YbMnSb2 (P4/nmm): theory against experiment

Debye temperature. Calculations give 231 K with r2SCAN. Experiment gives 204 K (tetragonal layered, single crystal, calorimetric, low-temperature specific heat in 9 T).

Lattice constant c. Calculations give 9.967 Å with PBEsol and 10.65 Å with r2SCAN. In the lab it is 10.828 Å (tetragonal HfCuSi2 type, single crystal, 300 K, single-crystal X-ray diffraction) and 10.85 Å (tetragonal layered pnictide, single crystal, diffraction).

Lattice constant a. Calculations give 4.313 Å with r2SCAN and 4.242 Å with PBEsol. Measurements give 4.322 Å (tetragonal HfCuSi2 type, single crystal, 300 K, single-crystal X-ray diffraction) and 4.31 Å (tetragonal layered pnictide, single crystal, diffraction).